CaF2 (Fm-3m) / GGA-PBE / theoretical band gap: 7.14 eV; vs experimental value: band gap = 12.0 eV (298 K)
MnBi2Te4 (R-3m) / r2SCAN0 / theoretical band gap: 1.51 eV; vs experimental value: band gap = 0.17 eV (single crystal, 30 K, infrared interband onset)
NiCu2Al (R-3m), +2.25% uniaxial strain along [0001] / TPSS / theoretical band gap: 0.00 eV
Si2N2O (Cmc21), -0.5% biaxial strain in the (001) plane / PBE0@PBE / theoretical band gap: 7.21 eV
β-MoSi2 (P6222) / r²SCAN / theoretical band gap: 0.15 eV
MoSSe (P3m1) / PBE0@PBE / theoretical band gap: 1.56 eV; vs experimental value: MoSSe (P3m1): optical gap = 1.68 eV (film, 1 layer, photoluminescence)
MgZn3O4 (Cm) / PW91 / theoretical band gap: 1.37 eV; vs experimental value: MgZn3O4 (alloy, P63mc): band gap = 3.83 eV (film, optical absorption)
YSc2N3 (I4/mmm), -1.5% biaxial strain in the (110) plane / BLYP / theoretical band gap: 0.00 eV